DFT results

crystal & symmetry & case & experiment & theory & result \\
\hline
Na$_2$La$_2$Sn$_3$O$_{10}$ & I4/mmm & - & - & r²SCAN & formation energy from the elements -2.34 eV/atom \\
BiSb$_5$Te$_9$ & - & 2D form, uniaxial ε = +2% along the shortest lattice translation & - & WC & electron affinity 4.43 eV \\
tetragonal BaFe2As2 & I4/mmm & +1.2% biaxial strain in the (001) plane & - & MACE-MPA-0 (machine-learned potential) & ΔE vs. the undeformed cell 1.374 meV per atom; avg. in-plane stress (+ = tension) 0.957 GPa \\
MoC (molybdenum monocarbide) & F$\bar{4}$3m & - & - & PBEsol & electronic DOS in a window of about ±0.2 eV centered on the Fermi energy 0.592 states/eV per atom \\
AuBiO$_2$ & P3m1 & - & - & PBE+D3(BJ) & mean atomic volume 17.8 Å3/atom \\
Pb$_3$ZrTi$_2$O$_9$ & Cmmm & at 8 gigapascals & - & PBEsol & mean atomic volume 12.3 Å3/atom \\
ZnO & F-43m & - & ZnO (P63mc): volume 11.80 Å³/atom (diffraction) & LDA & mean atomic volume 11.4 Å3/atom \\
ordered Cd$_{0.25}$Zn$_{0.75}$O & P$\bar{4}$3m & - & - & PBE & formation energy from the elements -1.28 eV/atom \\